Calculated properties

| Formula | Symmetry | Case | Theory | Remark | Result | measured |
|---|---|---|---|---|---|---|
| magnesium cadmium zinc telluride (Mg2CdZn3Te6) | P1 | In(Mg) (site 2 of 2), site fraction 1/4 | DFT-PBEsol | - | theoretical widest gap near the Fermi level 0.695 eV; theoretical gap between filled and empty levels 0.000 eV | - |
| Hf-Ru-Pd compound Hf3Ru2Pd | - | (101)-cut slab, slab thickness ca. 12 Å, Miller indices {310} in the underlying cubic lattice, Os substitution at the outermost Ru positions | DFT-PBEsol | - | work function 3.83 eV | - |
| NbMoS3Se | - | As(Se) in a sheet, site fraction 1/6 | hybrid DFT (HSE06) | - | theoretical widest gap near the Fermi level 1.263 eV; theoretical gap between filled and empty levels 0.000 eV | - |
| rubidium strontium bismuth oxide (RbSr2BiO5) | Immm | (100) slab, film thickness 8.5 Å | DFT-PBEsol | - | ionization energy 4.22 eV | - |
| titanium silicide (Ti5Si4) | P41212 | - | r2SCAN+SOC | doubtful: it includes the strain energy of another functional's geometry | formation energy -0.83 eV/atom | formation enthalpy = -707 kJ/mol (direct reaction calorimetry) |
| W-Mo compound WMo8 | I4/mmm | V(Mo)^× (next to 6 Mo and 2 W), 27-atom simulation cell, W-rich chemical potentials | DFT (LDA) | doubtful: it includes the strain energy of another functional's geometry | formation energy 3.52 eV | - |
| Sr2Ag | I4/mcm | - | DFT (r2SCAN) | - | lattice constant a 7.909 Å; lattice constant c 7.333 Å; density 4.100 g/cm³; mean distance to the nearest neighbour 3.429 Å; shortest distance between two atoms 3.429 Å | - |
| Co2Pt5Ni3 | C2/m | (100) surface, 12.2 Å film | DFT (r2SCAN) | - | surface energy 2.30 J/m2 | - |